Simulation summary

| compound | space group | expt. | method | remark | result |
|---|---|---|---|---|---|
| CsCl-type TlI | Pm-3m | zone-centre TO phonon 52 cm⁻¹ (CsCl type) | HSE06+D3 | - | TO phonon frequency at Γ 38.9 1/cm |
| L12 TmPt3 | - | formation enthalpy -364 kJ/mol (give or take 0.022, by direct synthesis calorimetry) | LAK | - | formation energy -1.09 eV per atom |
| ZnCo2O4 | Fd-3m | - | GGA-PBE | - | maximum phonon frequency at Γ with the non-analytical term correction 673 1/cm |
| CrB | Cmcm | - | LAK | in its own antiferromagnetic order | net magnetic moment μ 0.00 μB/atom |
| MnPSe3 | R-3 | - | vdW-DF-cx | in its own antiferromagnetic order | net magnetic moment μ 0.00 μB/atom |
| zinc-blende BN | - | volume 5.91 Å³/atom (diffraction) | r2SCAN0 | - | V/N 5.8 Å^3/atom |
| cubic UO2 | - | cohesive energy 7.303 eV per atom (heats of formation) | r²SCAN | - | crystal cohesive energy 7.39 eV per atom |
| β-Ga2O3 | - | electronic permittivity 3.72 (square of refractive index) | revPBE+D3 | - | high-frequency dielectric constant 4.15 |
| TbMnO3 | Pnma | ordered moment 3.9 μB (single crystal, for Mn, 15 K, neutron diffraction) | revPBE | 4f moments left out | Mn spin magnetic moment m_s 3.07 Bohr magnetons |
| double perovskite Ba2MgWO6 | Fm-3m | volume 13.32 Å³/atom (diffraction) | HSEsol | - | V/N 12.9 Å^3/atom |
| hexagonal perovskite Ba5Ta4O15 | - | - | optB86b-vdW | - | formation energy -3.25 eV per atom |
| tetragonal CaWO4 | - | formation enthalpy -387 kcal/mol (298 K) | r2SCAN+rVV10, corrected for spin-orbit coupling | - | formation energy -2.90 eV per atom |